| crystal | space group | case | expt. | functional | volume [Å³ per atom] |
|---|---|---|---|---|---|
| Cd3Se5Zn2 | Imm2 | - | - | SevenNet-0+D3(BJ) (machine-learned potential) | 26.2 |
| InO3Sn | P-31m | - | - | PBEsol | 17.0 |
| HgS5SeZn5 | P3m1 | - | - | r²SCAN | 21.1 |
| 4H-Ag | P63/mmc | - | volume = 18.04 Å³/atom (diffraction) | EAM (force field) | 17.1 |
| 2H-NbSe2 | P63/mmc | +1% uniaxial strain along [11-20] | unstrained NbSe2 (P63/mmc): volume = 21.44 Å³/atom (diffraction) | LDA | 21.1 |
| Ag3HgY4 | P4/mmm | - | - | PET-MAD-S 1.6 (machine-learned potential) | 24.4 |
| CeNi | Cmcm | - | - | r²SCAN | 20.0 |
| Ca2GeNb2Sn | Cmcm | -1% uniaxial strain along [010] | - | r²SCAN | 23.4 |
| Cs3O4F | I4/mmm | - | - | r²SCAN | 24.3 |
| Hf4WN4 | I4/m | +3.6% biaxial strain in the (100) plane | - | r²SCAN | 12.8 |
| Al2Mn3PdZr2 | P3m1 | - | - | HSE06 | 18.0 |
| Y2IrZn | P4/mmm | - | - | r2SCAN+rVV10 | 21.0 |
| Al3GaMg2O8 | R-3m | - | - | SevenNet-0 (machine-learned potential) | 10.0 |
| Al2Co2NiRu | P3m1 | - | - | HSE06 | 12.3 |
| GeSe2Sn | R-3m | +3% uniaxial strain along [11-20] | - | mBEEF | 24.9 |
| chalcopyrite CdSnP2 | I-42d | +1.5% biaxial strain in the (001) plane | - | PBEsol | 25.2 |